Within HSE06, YBO2Se (Cmc21) is found to have a formation energy of -2.6 eV per atom.
Within r2SCAN+rVV10, Rb2SnAs2 (Ibam, orthorhombic) is found to have a formation energy of -0.5 eV per atom.
Within r2SCAN, a (2 1 0)-oriented surface of Ir2Si (Pnma, orthorhombic) is found to have a work function of 5.1 eV.
Within r2SCAN+rVV10, ordered Bi2Se0.5S2.5 (C2/m, monoclinic) is found to have a volume of 28 Å³ per atom.
Li7TaO6 (P1, triclinic) was studied in r2SCAN, where its calculated band gap equals 5.1 eV.
Within r2SCAN+U+rVV10, Ni2SbAsO6 (P-1, triclinic) is found to have a shear modulus of 74 GPa and a Young's modulus of 186 GPa.
Within vdW-DF-cx, a (0 4 1)-oriented surface of Sr3Ir (Cmcm, orthorhombic) is found to have a work function of 2.8 eV.
Within r2SCAN, rhombohedral BiAlO3 (R3c) is found to have a static dielectric constant of 48. As measured, BiAlO3 (R3c) has a static permittivity of 94.2 (rhombohedral, ceramic, 298 K).
Within HSE06, SrAl2O4 (C2) is found to have a calculated band gap of 6.0 eV. In experiments on SrAl2O4 (P21), the optical gap is 6.5 eV (onset of fundamental absorption in VUV spectra).
Within r2SCAN, Mn5Ir (Cmmm, orthorhombic) is found to have a volume of 14 Å³ per atom.
A (2 1 1)-oriented surface of Nb5Ni4P4 (I4/m, tetragonal) (NSP calculation) was studied in r2SCAN, where its surface energy equals 2.4 J/m².
half-Heusler TaRuSb was studied in r2SCAN+rVV10, where its energy of the cheapest swap of two unlike atoms equals 3.05 eV.
Within r2SCAN, Th2Cu2Sn (P4/mbm) is found to have a shear modulus of 30 GPa and a Young's modulus of 82 GPa.
Cd2GeS4 (I-42m, tetragonal) was studied in r2SCAN, where its formation energy equals -0.6 eV per atom.
Bi3AsTe6 (R3m, rhombohedral) was studied in rev-vdW-DF2, where its magnetic moment equals 0.0 μB per atom.
Within HSE06+D3, Ge3As2Se6 (R-3m, rhombohedral) is found to have a calculated least direct gap of 0.52 eV, a calculated band gap with spin-orbit coupling of 0.44 eV, a density of 5.95 g/cm³ and an energy above competing phases of 89 meV/atom.
Within r2SCAN, Zr48Si15As (P1, triclinic) is found to have a volume of 21 Å³ per atom.
A (0 4 1)-oriented surface of HfPtZn2 (Cmcm, orthorhombic) was studied in r2SCAN, where its work function equals 4.2 eV.
A (10-12)-oriented surface of omega-phase Zr was studied in r2SCAN, where its work function equals 3.5 eV. As measured, Zr (P63/mmc) has a work function of 3.9 eV (thermionic emission).
Within r2SCAN, the (100) surface of LiRu2B2 (Cmmm) (remark: on (100), nearest to Ru) is found to have a barrier to splitting adsorbed H2O in r2SCAN of 0.14 eV and a transition-state energy for splitting H2O in r2SCAN of -0.791 eV.
MnTa4C2S4 (P2/m) was studied in r2SCAN+rVV10, for its lowest face, where its surface energy equals 0.91 J/m² and its work function equals 3.75 eV.
A (0 1 0)-oriented surface of Ag2PbHgSe3S (Cm, monoclinic) was studied in r2SCAN+rVV10, where its surface energy equals 0.4 J/m².
CdZn2O3 (Cc, monoclinic) was studied in HSE06, where its calculated band gap equals 1.7 eV.
A neutral O vacancy in wolframite-type ScTaO4 (P2/c) (O-rich) was studied in r2SCAN, where its formation energy equals 6.6 eV.
Fe5Ga3Sn2 (Cmcm, orthorhombic) was studied in r2SCAN, where its volume equals 15 Å³ per atom.
LiCaAlF6 (LiCAF) was studied in r2SCAN, where its mean linear thermal expansion at 300 K in the full quasi-harmonic approximation by r2SCAN equals 13.1 10⁻⁶/K and its share of the positive part of the expansion at 300 K that modes with a negative Grüneisen parameter cancel, by r2SCAN equals 4 %. As measured, LiCaAlF6 (P-31c) has a linear thermal expansion coefficient of 22 10⁻⁶/K (trigonal, single crystal, along a).
Within r2SCAN, a (1 0 0)-oriented surface of YNiSi2 (Cmcm, orthorhombic) (NSP calculation) is found to have a surface energy of 1.7 J/m².
Within r2SCAN, the (10-1) surface of Ca3CuAg (P21/m) is found to have a surface energy of 0.6 J/m².
NaCu4S4 (P-3m1, trigonal) was studied in r2SCAN, where its magnetic moment equals 0.0 μB per atom.
Rh6CuGa5 (Cmmm) was studied in r2SCAN, where its bulk modulus equals 214 GPa.
ScInS3 (I4_1/amd, tetragonal) was studied in r2SCAN+rVV10, where its bulk modulus equals 60 GPa.
Ga2Te3 (Cc) was studied in derived from HSE06, and from the study of doping limits (r2SCAN, against HSE06's band edges), where its span between the two doping limits equals 1.38 eV.